Crystal  Space group  System  Theory  Remark  Result  experiment
cubic Sr4Al6O12Se  I-43m  -  r2SCAN  -  ε∞ 2.76; minimum optical phonon frequency at q = 0 50 cm^-1; wavenumber of the highest vibrational mode at the Brillouin zone center with TO–LO splitting 937 cm^-1  -
tetragonal La4Ir(1 1 2) surface  I41/amd  -  PBEsol  -  E_vac − EF 2.6 eV  -
tetragonal K2ZnGeTe4  I-42m  -  r²SCAN+rVV10  -  volume 32 Å³/atom  -
orthorhombic ordered Sn0.25Ge0.75O2  Immm  Al replacing Ge  r²SCAN, against HSE06's band edges  -  EA − EV 0.86 eV; trap depth of the deepest defect level, relative to the nearest band edge 0.86 eV  -
monoclinic Cu2HgGeSe2S2  C2  -  r2SCAN  -  volumetric mass density 6.01 g/cm³; signed distance to the hull of all other phases (positive above) 19 meV per atom; crystal binding energy relative to isolated atoms 3.22 eV per atom  -
2H-SrNiO3  -  -  r²SCAN+U+rVV10  -  calculated bandgap energy 1.7 eV  -
hexagonal MoNiP2(10-13) surface  P63/mmc  -  r2SCAN  -  r2SCAN molecular adsorption energy of H2 -0.30 eV  -
Zn2HfO4  P4122  neutral O vacancy, O-rich  r2SCAN  -  E_f 4.9 eV  -
GaAs  I4/mmm  -  r²SCAN+rVV10  -  shear elastic modulus 21 GPa; Young modulus 55 GPa  GaAs (F-43m): shear modulus = 46.6 GPa; GaAs (zincblende, F-43m): Young's modulus = 120 GPa
monoclinic SrAlSiN3  P21  -  HSE06  -  calculated lowest direct bandgap 4.75 eV; bandgap calculated with spin–orbit coupling (SOC) 4.61 eV  -
Co2Al3  P-3m1  -  r2SCAN  -  bulk modulus B0 126 GPa  -
tetragonal Sr5O4  I4/m  -  r2SCAN  -  bulk modulus B0 68 GPa  -
rhombohedral Mo3C2  R-3c  interstitial Ne  r2SCAN  with a doubt in its output  E_bind (single Ne interstitial) -5.45 eV  -
orthorhombic NiPdGe  Pnma  -  r2SCAN  -  volumetric mass density 9.82 g/cm³; signed distance to the hull of all other phases (positive above) 26 meV per atom; crystal binding energy relative to isolated atoms 4.62 eV per atom; total DOS at the Fermi energy 0.20 per eV per atom  NiPdGe (PbFCl type, P4/nmm): density = 9.74 g/cm³ (X-ray density, X-ray diffraction)
monoclinic Tb6AuTe5  C2/m  -  r2SCAN  -  ΔEf -1.5 eV per atom  -
monoclinic ordered ZnGe0.5Si0.5N2(0 0 1) surface  P21  -  r2SCAN  -  electron affinity (semilocal DFT) 3.33 eV; ionisation energy I at the semilocal level 6.48 eV  -